| Compound | Symmetry | Theory | Volume [Å^3/atom] | experiment |
|---|---|---|---|---|
| Sr₂Pr₃As₄Br | R-3m | r2SCAN+rVV10 | 29.5 | - |
| YScSe₂ | R3m | r2SCAN meta-GGA | 22.3 | - |
| NaGa3N3H | R3m | HSE06 hybrid DFT | 11.7 | - |
| MgHgZnP₂ | I4₁/acd | r2SCAN meta-GGA | 21.3 | - |
| fluorite-type plumbous fluoride | - | r2SCAN+rVV10 | 17.1 | volume = 17.46 Å³/atom (diffraction) |
| Sc2(CN2)3 | R-3c | r2SCAN meta-GGA | 13.5 | - |
| Be2Ga2SnO7 | Cmc21 | HSE06 hybrid DFT | 11.2 | - |
| BaNi₄O₈ | R-3m | r2SCAN+U | 13.7 | - |